Calculated properties

RbVBr3 in P63/mmc
functional: PBEsol
remark: not the ground state
volume: 29 Å³ per atom
experimental value: volume = 29.85 Å³/atom (diffraction)

TlSe-type InTe2Tl, P = 1.5 GPa
functional: PET-OMAD-S (machine-learned potential)
volume: 30 Å³ per atom
experimental value: InTe2Tl (I4/mcm) at ambient pressure: volume = 32.38 Å³/atom (diffraction)

Co3Ni2Pt in P4/mmm, cell parameters taken from PtNi2Al3
functional: BEEF-vdW
near-Fermi-level density of states (DOS, window half-width ≈ 0.2 eV): 1.667 states/eV per atom
spin polarization near the Fermi level: -82.87 %
maximum site-projected spin moment: 1.923 Bohr magnetons

ordered Ba0.2Sr0.8 in R-3m
functional: HSE06
calculated band-gap energy: 0.0 eV

pyrite-type GeN2
functional: LDA
volume: 8 Å³ per atom

Sc3CoNiZn in I4/mmm
functional: HSE06
calculated band-gap energy: 0.0 eV

AlV3 in P4/mmm, (100) plane strained biaxially by -2.4%
functional: PBEsol+DMFT
largest paramagnetic-state d-shell local moment at long times: 0.231 Bohr magnetons
instantaneous d-shell moment (maximum over sites): 1.921 Bohr magnetons
m*/m_band: 1.282

tetragonal BrH4N, +0.75% [100] uniaxial strain
functional: HSE06+BSE
lowest direct exciton binding energy: 0.575 eV
E_opt (first bright exciton): 5.082 eV
refractive index at λ = 589 nm from the Bethe–Salpeter equation: 1.862
experimental value: unstrained BrH4N (cubic, Pm-3m): refractive index = 1.7108 (single crystal, at 589.3 nm, 298 K)

La2Ni2O3N in Fmmm
functional: HSE06
near-Fermi-level density of states (DOS, window half-width ≈ 0.4 eV): 0.128 states/eV per atom
spin polarization near the Fermi level: 38.85 %
maximum site-projected spin moment: 0.648 Bohr magnetons

Ti2Sn in P63/mmc, at 4 GPa
functional: PET-MAD-S 1.6 (machine-learned potential)
remark: without LO-TO splitting
ω_max(Γ): 283 cm^-1

Hf3TiRh2 in P4mm
functional: r2SCAN
calculated band-gap energy: 0.0 eV

CaILiTe in R3m
functional: PET-OMat-S+D3(BJ) (machine-learned potential)
remark: without LO-TO splitting
ω_max(Γ): 342 cm^-1

Co4Si4TaZr in Cmmm, (001) plane strained biaxially by +1.6%
functional: HSE06
calculated band-gap energy: 0.0 eV

Pd4Au4Ge in I4/mmm
functional: PET-OMat-S (machine-learned potential)
c44: 32.83 GPa
Poisson's ratio (Voigt–Reuss–Hill average): 0.401
aggregate compressional wave velocity V_P: 3.483 km/s
shear sound speed (polycrystalline): 1.414 km/s
elastic Debye temperature θ_D: 186.7 K

Al3Pd2Y in P6/mmm
functional: HSEsol
near-Fermi-level density of states (DOS, window half-width ≈ 0.2 eV): 0.336 states/eV per atom

HfMo2O8 in P-3m1, (0001) plane strained biaxially by -1.2%
functional: HSE06+D3
calculated min. direct gap: 4.941 eV
strain energy per atom: 1.939 meV per atom
average of the two in-plane principal stresses (tension taken as positive): -1.602 GPa

AuV3 in Cmmm
functional: PBEsol
volume: 14 Å³ per atom
experimental value: AuV3 (Pm-3m): volume = 15.57 Å³/atom (diffraction)

BaMgMoO6Sr in F-43m
functional: LDA
formation energy: -3.2 eV atom⁻¹

AuLiP2 in C2/m
functional: r2SCAN-L
direction-averaged hole mass m_h (harmonic mean): 0.305 mₑ

Sn3VS7Te in P3m1
functional: LDA
remark: doubtful: it includes the strain energy of another functional's geometry
formation energy: -0.6 eV atom⁻¹

CdCrF6Ga in P312
functional: LDA+U
remark: doubtful: it relaxed to a cell whose proportions differ from the given one's by over 8%
direction-averaged hole mass m_h (harmonic mean): 1.664 mₑ
modulus of rigidity (Hill average): 11.29 GPa
Young's modulus E in the Hill approximation: 31.10 GPa
c11: 91.67 GPa
c12: 70.69 GPa
c13: 32.04 GPa

CaF3H3O3Zn2 in Cm
functional: WC
calculated band-gap energy: 3.6 eV

Ti3InAl2 in P4/mmm
functional: r2SCAN
bulk resistivity at room temperature: 17 μΩ-cm

RuBiSe in P21/c
functional: PET-OMat-S (machine-learned potential)
lowest ω_opt(Γ) (< 0 if imaginary): 69.20 cm^-1
orientation-averaged phonon thermal conductivity at 300 K: 9.297 W/(m·K)
κ_l,avg (300 K, no isotope scattering): 9.450 W/(m·K)

χ-Co3W, -2% [0001] uniaxial strain
functional: BEEF-vdW
near-Fermi-level density of states (DOS, window half-width ≈ 0.2 eV): 0.597 states/eV per atom
spin polarization near the Fermi level: -33.22 %
maximum site-projected spin moment: 0.392 Bohr magnetons

hexagonal WC in P-6m2, -3% biaxial strain in the (11-20) plane
functional: PBEsol
remark: without LO-TO splitting
ω_max(Γ): 683 cm^-1

ordered Ga0.8Al0.2As in Imm2
functional: GFN1-xTB (tight binding)
B_0: 55 GPa

ordered ZnSnAs1.5Sb0.5 in C2
functional: HSE06
volume: 27 Å³ per atom

LaCu2SiAs in I4mm
functional: r2SCAN+SOC
near-Fermi-level density of states (DOS, window half-width ≈ 0.2 eV): 0.260 states/eV per atom

BaCuGaZn in R3m
functional: PBEsol
volume: 23 Å³ per atom

BaSi6Sr2 in R-3
functional: PBEsol
volume: 23 Å³ per atom

Ta2Pd in Fmmm
functional: PBEsol
total energy with respect to the P4/nmm structure: 18.20 meV per atom
Poisson's ratio (Voigt–Reuss–Hill average): 0.361
aggregate compressional wave velocity V_P: 4.424 km/s
shear sound speed (polycrystalline): 2.065 km/s
elastic Debye temperature θ_D: 272.2 K